First-principles data

Q: What does r2SCAN give for ordered Mg$_{0.75}$Cd$_{0.25}$S (space group P-43m, #215)?
A: The ε$_s$ is 6.8.

Q: What does r2SCAN give for AlAsGa$_2$P$_2$ (space group Cm, #8) (+0.8% uniaxial deformation along [100])?
A: The ε$_s$ is 11.3.

Q: What does N12 give for AsBe$_2$P$_3$Si$_2$ (space group C2, #5) (remark: doubtful)?
A: The ε$_s$ is 10.2.

Q: What does r2SCAN give for Na2AlGaSe4 (space group I-42m)?
A: The ε$_s$ is 13.1.

When SrSiO3 (C2/c) is measured, the static permittivity is 7 (approximate value).
Task: estimate the r2SCAN result for alpha-SrSiO3 (space group C2/c).
Answer: ε$_s$ 7.2

As measured, ClK (NaCl structure, Fm-3m) has a static permittivity of 4.8 (294 K, at 1 MHz).
Q: What does PBEsol give for ClK (space group Cmcm, #63)?
A: The ε$_s$ is 3.9.

Q: What does r2SCAN give for Li2ZnGeSe4 (space group Pc)?
A: The ε$_s$ is 7.9.

Q: What does PBEsol give for Br$_6$InKSr$_2$ (space group R3, #146)?
A: The ε$_s$ is 8.1.

Task: estimate the PBEsol result for Sr5MgS6 (space group C2/m) (on the lattice of Ca5MgS6).
Answer: ε$_s$ 10.9

Q: What does r2SCAN give for Cd$_4$In$_2$S$_8$Zn (space group I-4m2, #119)?
A: The ε$_s$ is 9.5.

Task: estimate the r2SCAN result for Bi2GeO5 (space group Cmc21) (+1% biaxial strain in the (001) plane).
Answer: ε$_s$ 35.1

Task: estimate the r2SCAN result for F$_6$Fr$_2$GaNa (space group Fm-3m, #225).
Answer: ε$_s$ 7.9

Q: What does PBEsol give for InGa4P5 (space group R3m) (remark: doubtful)?
A: The ε$_s$ is 13.1.

As measured, ZnGeP2 (I-42d) has a static permittivity of 11.48 (chalcopyrite).
Q: What does PBEsol give for chalcopyrite ZnGeP2 (space group I-42d) (remark: doubtful)?
A: The ε$_s$ is 13.8.

Task: estimate the r2SCAN result for CdLiPSe$_4$ (space group I-4, #82).
Answer: ε$_s$ 8.6

Task: estimate the r2SCAN result for RhLiRb₂Br₆ (space group P-3m1, No. 164) (under uniaxial strain of +3% in the [11-20] direction, other dimensions fixed).
Answer: ε$_s$ 8.2

In the lab, unstrained MgTe (β, wurtzite, P63mc) shows a static permittivity of 6.1.
Task: estimate the PBEsol result for NiAs-type MgTe (+1.5% (0001) biaxial strain).
Answer: ε$_s$ 20.2

Task: estimate the r2SCAN result for Li$_3$O$_4$Ta (space group I-42m, #121) (cell parameters taken from Li$_3$VO$_4$).
Answer: ε$_s$ 5.5

Task: estimate the r2SCAN result for Bi$_2$CaO$_4$ (space group C2/m, #12).
Answer: ε$_s$ 26.1

Task: estimate the r2SCAN result for AlHO$_3$Sr$_2$ (space group I4mm, #107).
Answer: ε$_s$ 11.2

Task: estimate the r2SCAN result for orthorhombic BaSi$_2$ (+0.8% (010) biaxial strain) (remark: doubtful).
Answer: ε$_s$ 17.4

In experiments on Zn2GeO4 (R-3), the static permittivity is 7.02 (polycrystal, infrared dispersion analysis).
Q: What does r2SCAN give for Zn2GeO4 (space group I-42m)?
A: The ε$_s$ is 7.0.

Task: estimate the PBEsol result for CdMg$_4$S$_2$Te$_3$ (space group Cm, #8).
Answer: ε$_s$ 8.5

Measurements on unstrained CSi (6H, P63mc) find a static permittivity of 9.6 (298 K).
Task: estimate the r2SCAN result for 27R-CSi (-1% uniaxial deformation along [0001]).
Answer: ε$_s$ 9.9